According to MACE-MPA-0 (machine-learned potential), Sc5AlN6 (space group C2/m) (+0.5% uniaxial strain along [100]) has a volume of 11.1 Å³/atom. At the optB88-vdW level, In4N3Sb (space group P3m1) shows a volume of 20.9 Å³/atom. According to PW91, WMoC2 (space group Pmm2) (+1.6% uniaxial strain along [010]) has a density of states within about 0.2 eV of the Fermi level of 0.188 states/eV per atom and a mean Fermi velocity of 4.814 10⁵ m/s. According to DFT-r2SCAN, AlGa2LuS6 (space group R3) has a mean electron mass of 0.26 m_e. At the rev-vdW-DF2 level, ordered GeS0.25Te0.75 (space group Pm) (ε_biax = +0.75% in the (001) plane) shows a lattice constant a of 4.351 Å, a lattice constant b of 4.147 Å, a lattice constant c of 11.93 Å, a density of 5.457 g/cm³, a mean distance to the nearest neighbour of 2.715 Å and a shortest distance from Ge to its first shell of neighbours of 2.493 Å. According to DFT-PBE, TlFe3Se3 (space group P6_3/m) (spin polarisation off) has a volume of 20.2 Å³/atom. At the PBE+D3 level, Mg2AsCl (space group R3m) ((0001) in-plane biaxial strain of +3%, no out-of-plane cell relaxation) shows an energy relative to the unstrained cell of 16.37 meV/atom and a mean in-plane stress, positive in tension of 2.998 GPa. At the PET-MAD-S 1.6 (machine-learned potential) level, a sheet of arsenic triselenide (As2Se3) (uniaxial strain εxx = +0.8%, x ∥ shortest lattice vector) (remark: doubtful: it relaxed to a cell whose proportions differ from the given one's by over 8%) shows a lowest optical phonon at the zone centre (negative if imaginary) of 22.78 cm⁻¹. At the optB88-vdW+U level, rubidium hexafluoromanganate(IV) (Rb2MnF6) (space group Fm-3m) shows a net moment of 0.33 μB/atom. According to DFT-PBE, rock salt lanthanum monotelluride has a density of states within about 0.2 eV of the Fermi level of 0.729 states/eV per atom, a mean Fermi velocity of 6.128 10⁵ m/s, a shear modulus (Hill average) of 22.09 GPa, a Young's modulus (Hill average) of 58.44 GPa, an elastic constant C11 of 139.7 GPa and an elastic constant C12 of 12.71 GPa. According to r2SCAN+D3(BJ), alpha-AuO2F6 (-3% axial strain in the [100] direction) has a lattice constant a of 4.578 Å, a lattice constant b of 4.985 Å, a lattice constant c of 5.136 Å, a density of 5.114 g/cm³, a mean distance to the nearest neighbour of 1.751 Å and a shortest distance from Au to its first shell of neighbours of 1.915 Å. Measurements on AuO2F6 (P-1) find a = 4.935, b = 4.98, c = 5.013 Å (single crystal, 151 K, single-crystal X-ray diffraction, on the paper's own axes). At the DFT (LDA) level, ordered Cd0.75Zn0.25Se (space group Pm) (remark: without LO-TO splitting) shows a top optical phonon of 227 cm-1. According to DFT-r2SCAN, Tc2Al (space group I4/mmm) (remark: without LO-TO splitting) has a top optical phonon of 348 cm-1. According to HSE03, rutile manganese(II) fluoride (space group P4_2/mnm) (ε_biax = +2.4% in the (001) plane) (remark: not the ground state) has a net moment of 1.67 μB/atom. According to DFT-PBEsol, a sheet of gallium telluride (GaTe) (biaxial in-plane strain ε = +0.75%) has a mean distance to the nearest neighbour of 2.556 Å, a height between the outermost atoms of 4.960 Å, a shortest distance from Ga to its first shell of neighbours of 2.438 Å and a longest distance from Ga to its first shell of neighbours of 2.673 Å. According to DFT-PBEsol, h-ScN (space group P63/mmc) has a lowest optical phonon at the zone centre (negative if imaginary) of 239.8 cm⁻¹. At the PBE0@PBE level, a sheet of BiSbSe2Te (biaxial in-plane strain ε = -1%) shows a computed smallest direct gap of 2.178 eV. At the DFT-PBEsol level, cubic scandium oxide shows a lowest optical phonon at the zone centre (negative if imaginary) of 158.8 cm⁻¹. According to DFT-PBE, CuZrHfP (space group P2_1/m) has an energy of formation of -0.82 eV/atom. According to DFT-r2SCAN, PdPtFe2 (space group Pmmm) has a net moment of 1.74 μB/atom. At the DFT-PBEsol level, SnSc3Ge (space group Pm-3m) shows a density of states within about 0.2 eV of the Fermi level of 0.571 states/eV per atom, a shear modulus (Hill average) of 40.14 GPa, a Young's modulus (Hill average) of 100.4 GPa, an elastic constant C11 of 189.2 GPa, an elastic constant C12 of 6.19 GPa and an elastic constant C44 of 21.39 GPa. According to DFT-PBE, AlCuCaLi (space group F-43m) has a density of states within about 0.2 eV of the Fermi level of 0.617 states/eV per atom and a mean Fermi velocity of 4.209 10⁵ m/s. At the WC level, AgTe2Se (space group I4/mmm) (-1.5% axial strain in the [001] direction) shows a volume of 25.4 Å³/atom. According to DFT-PBEsol, Ni3In2Bi2 (space group C2/m) (+1.5% biaxial strain in the (100) plane) has a density of states within about 0.2 eV of the Fermi level of 0.529 states/eV per atom, an energy relative to the unstrained cell of 3.112 meV/atom and a mean in-plane stress, positive in tension of 1.718 GPa.